When Hf2S (P63/mmc) is calculated with PBE, the mean density of states in a window of roughly ±0.2 eV centred on EF is 0.406 states/eV per atom. When SnHgSeTe (R3m) is calculated with r2SCAN (remark: doubtful: it includes the strain energy of another functional's geometry), the formation energy per atom is -0.20 eV/atom. When cubic perovskite BaRuO3 (Pm-3m) (at 4 GPa) is calculated with PBEsol (remark: without LO-TO splitting), the ω_max(Γ) is 552 1/cm. In experiments on BaRuO3 (9-layer polytype, R-3m) at ambient pressure, the highest zone-centre phonon is 625 cm⁻¹ (single crystal, 300 K, Raman scattering). We ran PET-MAD-S 1.6 (machine-learned potential) on calcium dihydride (#136) and found that its bulk modulus B0 is 35 GPa. When a sheet of InGaSSe is calculated with PBE+D3(BJ), the EA is 4.48 eV. When K3Cu3As2 (#166) (-3% (0001) biaxial strain) is calculated with GLLB-SC (remark: doubtful), the hole conductivity effective mass (directional harmonic mean) is 1.131 m_0. When MoReS3Se (#156) is calculated with PBE+D3(BJ), the cell volume per atom is 17.9 Å3/atom. We ran WC on a sheet of RuPO3 and found that its density of states at the Fermi energy is 0.238 states/eV per atom, its spin polarization near EF is -27.30 % and its highest spin moment of any atom is 0.794 μ_B. We ran LDA on AlBN2 (#187) (under 1 GPa) and found that its theoretical smallest direct gap is 2.195 eV. We ran PET-OMat-S (machine-learned potential) on AgTlSe2 (#122) and found that its minimum optical phonon frequency ω_min at the Γ point (imaginary modes negative) is 31.76 1/cm. We ran BLYP on TaTi2VO8 (#47) and found that its theoretical VBM–CBM gap is 0.00 eV. We ran vdW-DF-cx on an isolated sheet of WTaS2Te2 and found that its theoretical VBM–CBM gap is 0.00 eV. We ran PBEsol+D3(BJ) on trigonal tellurium and found that its cell volume per atom is 29.9 Å3/atom. Measurements on it find a volume of 33.94 Å³/atom (diffraction). We ran MACE-MPA-0 (machine-learned potential) on aluminum orthoniobate (#4) and found that its formation energy per atom is -2.81 eV/atom. When Mg3ZnS4 (#156) is calculated with PBEsol, the hole conductivity effective mass (directional harmonic mean) is 0.594 m_0. We ran PBEsol on BaSrNb2O6 (P4/mmm) (at 10 GPa) and found that its theoretical VBM–CBM gap is 0.00 eV. When EuCoTl (Pnma) is calculated with PBE+U, the magnetic moment per atom is 2.06 Bohr magnetons per atom. When Ge4SSe3 (Pm) is calculated with rev-vdW-DF2, the a is 8.726 angstrom, the cell parameter along the b axis is 3.840 angstrom, the lattice parameter c is 10.90 angstrom, the ρ_calc is 5.087 g/cm^3, the ⟨dNN⟩ is 2.549 angstrom and the angle β between the conventional lattice vectors a and c is 90.07 deg. We ran LDA on Janus SnSSe (P3m1) and found that its elastic tensor component C33 is 32.92 GPa and its elastic tensor component C44 is 12.44 GPa. When PtTe (P42/mmc) is calculated with r2SCAN, the formation energy per atom is -0.31 eV/atom. When δ-AuSn (#194) (shear strain of +1.5% between the [0001] and [11-20] directions) is calculated with PBE (remark: doubtful: the differences between the cells may be largely numerical noise or rounding), the minimum optical phonon frequency ω_min at the Γ point (imaginary modes negative) is 52.99 1/cm. When TaMoS4 (#187) ((0001) plane strained biaxially by +3%, remaining dimensions unchanged) is calculated with LDA, the mean density of states in a window of roughly ±0.2 eV centred on EF is 0.394 states/eV per atom. We ran PBEsol on Pb3Si4C3Ge4 (#160) (remark: doubtful: it includes the strain energy of another functional's geometry) and found that its formation energy per atom is 0.52 eV/atom. We ran PBE on BiPd (#194) and found that its a is 4.316 angstrom, its lattice parameter c is 5.772 angstrom, its ρ_calc is 11.25 g/cm^3 and its ⟨dNN⟩ is 2.880 angstrom. As measured, it has a = 4.23, c = 5.69 Å (diffraction) and a density of 11.88 g/cm³ (sobolevskite, X-ray density). We ran MACE-MPA-0 (machine-learned potential) on Cs3Bi2 (C2/c) (-0.5% uniaxial strain along [100]) and found that its cell volume per atom is 53.5 Å3/atom. Experiment gives unstrained Cs3Bi2 (C2/c) a volume of 50.91 Å³/atom (293 K, diffraction). We ran r2SCAN on Co2PI (P-6m2) and found that its mean density of states in a window of roughly ±0.2 eV centred on EF is 0.665 states/eV per atom and its Fermi-surface average of vF is 3.165 10⁵ m/s. We ran PET-OMat-S (machine-learned potential) on Ga8P5As3 (#6) and found that its bulk modulus B0 is 68 GPa. When YGaAl4N6 (#8) (+1% (001) biaxial strain) is calculated with PBE0@PBE, the theoretical smallest direct gap is 4.627 eV. When Sn3GeO8 (#12) is calculated with PBEsol, the theoretical VBM–CBM gap is 0.88 eV. We ran LDA on Cr2Fe2Ni (#42) and found that its magnetic moment per atom is 0.86 Bohr magnetons per atom. When valentinite (antimony sesquioxide) is calculated with PBEsol, the formation energy per atom is -1.36 eV/atom. Experiment gives it a formation enthalpy of -708.6 kJ/mol (valentinite, 298.15 K). When LaV2PbO6 (#65) is calculated with PBE+U, the a is 7.999 angstrom, the cell parameter along the b axis is 8.037 angstrom and the lattice parameter c is 3.855 angstrom.